{"formula": "Cd3Cu3S5Se", "sg": "Cm, #8", "xc": "PET-OMat-S (machine-learned potential)", "mean atomic volume [Å³ per atom]": 22.1}
{"formula": "cesium magnesium bromide (CsMgBr3)", "sg": "P63/mmc, #194", "xc": "DFT-PBEsol", "theoretical direct gap E_g,dir [eV]": 4.087}
{"formula": "yttrium niobium oxide (YNbO4)", "sg": "P2/c, #13", "case": "+2% biaxial strain in the (010) plane", "xc": "HSE06@PBE", "theoretical bandgap energy [eV]": 5.38, "expt.": "unstrained YNbO4 (C2/c): optical gap = 4.1 eV (absorbance spectrum)"}
{"formula": "NiAl", "sg": "R-3m", "xc": "DFT-PBE", "c-axis resistivity–mean free path product [10⁻¹⁶ Ω m²]": 8.860}
{"formula": "MnFePBr", "case": "sheet", "xc": "DFT-PBEsol", "DOS within ~0.2 eV of E_F [states/eV per atom]": 0.627, "spin polarization around the Fermi energy [%]": 57.34, "largest local spin magnetic moment μ_spin [μ_B]": 2.283}
{"formula": "ordered Ga0.5Al0.5Sb", "sg": "R3m, #160", "case": "+2.4% biaxial strain in the (0001) plane, other dimensions held", "xc": "DFT-PBEsol", "strain energy [meV per atom]": 12.38, "half-trace of the in-plane stress tensor (compression negative) [GPa]": 2.756}
{"formula": "pyrite-type CdSe2", "sg": "Pa-3, #205", "xc": "DFT-PBEsol", "min. optical phonon freq. at Γ (imag. as negative) [1/cm]": 36.05, "n_e − n_o": 0.000}
{"formula": "lanthanum thorium ruthenium boride (LaThRu6B4)", "sg": "P6/mmm, #191", "case": "-2% biaxial strain in the (10-10) plane", "xc": "DFT-PBEsol", "mean atomic volume [Å³ per atom]": 13.0}
{"formula": "PbReS2Se2", "sg": "P3m1", "xc": "rev-vdW-DF2", "formation enthalpy [eV atom⁻¹]": 0.00}
{"formula": "γ-TaNO", "case": "+1.6% uniaxial strain along [100]", "xc": "DFT-PBEsol", "hole eff. mass (directional harmonic avg.) [m_0]": 1.097, "strain energy [meV per atom]": 2.564, "uniaxial stress (tension positive) [GPa]": 3.949}
{"formula": "gallium aluminum nitride (GaAl2N3)", "sg": "C222, #21", "case": "+1% biaxial strain in the (100) plane", "xc": "DFT-PBEsol", "theoretical bandgap energy [eV]": 3.07, "expt.": "GaAl2N3 (alloy, P63mc): band gap = 4.87 eV (film, optical transmittance and reflectance)"}
{"formula": "Lu2HfSiO7", "sg": "Cm, #8", "xc": "SevenNet-0 (machine-learned potential)", "incompressibility [GPa]": 120}
{"formula": "cesium mercury oxide (Cs2HgO2)", "sg": "I4/mmm, #139", "case": "+2% biaxial strain in the (001) plane, other dimensions held", "xc": "PET-MAD-S 1.6 (machine-learned potential)", "strain energy [meV per atom]": 3.022, "half-trace of the in-plane stress tensor (compression negative) [GPa]": 0.803}
{"formula": "Ti4CN3", "sg": "Pm-3m", "case": "at 7.5 GPa", "xc": "BLYP", "theoretical bandgap energy [eV]": 0.00}
{"formula": "cubic SrTiO3", "case": "+1% uniaxial strain along [110]", "xc": "PET-MAD-S 1.6 (machine-learned potential)", "min. optical phonon freq. at Γ (imag. as negative) [1/cm]": -108.8}
{"formula": "Ge3Sb4", "sg": "P63/m", "xc": "PET-OMat-S (machine-learned potential)", "VRH shear modulus G [GPa]": 8.61, "aggregate Young's modulus Y (VRH) [GPa]": 23.23, "C11 [GPa]": 31.75, "C12 [GPa]": 19.69, "C13 [GPa]": 21.86, "C33 [GPa]": 44.40}
{"formula": "ThCr2Si2-type LaCo2P2", "xc": "DFT (r2SCAN)", "magnetic moment per atom [μ_B/atom]": 0.25, "expt.": "saturation moment per atom = 0.16 μB"}
{"formula": "MnAu", "sg": "Pm-3m", "case": "-0.5% uniaxial strain along [001]", "xc": "PET-OMat-S (machine-learned potential)", "strain energy [meV per atom]": 0.009, "uniaxial stress (tension positive) [GPa]": -0.057}
{"formula": "Sr2Pd5Cd5", "sg": "P-6m2", "case": "+2.4% biaxial strain in the (0001) plane", "xc": "DFT-PBE", "unit-cell edge length a [Å]": 5.887, "unit-cell edge length c [Å]": 9.078, "ρ_calc [g/cm3]": 7.737, "mean nearest-neighbour distance [Å]": 2.888, "minimum first-shell distance around Pd [Å]": 2.755, "maximum distance from Pd to its first-shell neighbors [Å]": 3.059}
{"formula": "RbAgF3", "sg": "Pm-3m", "case": "started as Cmmm", "xc": "DFT (LDA)", "total energy with respect to the Pm-3m structure [meV per atom]": 0.08, "VRH Poisson's ratio": 0.374, "longitudinal wave velocity of the polycrystalline aggregate [km/s]": 4.559, "polycrystalline transverse sound velocity [km/s]": 2.045, "elastic-constant Debye temperature T_D [K]": 275.8}
{"formula": "thallium calcium bromide (TlCaBr3)", "sg": "Pm-3m, #221", "xc": "DFT (LDA)", "theoretical direct gap E_g,dir [eV]": 3.428}
{"formula": "CdHgSSe", "sg": "P3m1, #156", "xc": "DFT (LDA)", "remark": "without LO-TO splitting", "highest optical phonon frequency at Γ [1/cm]": 279}
{"formula": "calcium zirconium titanium oxide (Ca2ZrTiO6)", "sg": "I4/m, #87", "xc": "BLYP", "remark": "without LO-TO splitting", "highest optical phonon frequency at Γ [1/cm]": 782}
{"formula": "tantalum tungsten nitride (TaW6N7)", "sg": "R-3, #148", "xc": "MACE-MPA-0 (machine-learned potential)", "formation enthalpy [eV atom⁻¹]": -0.14}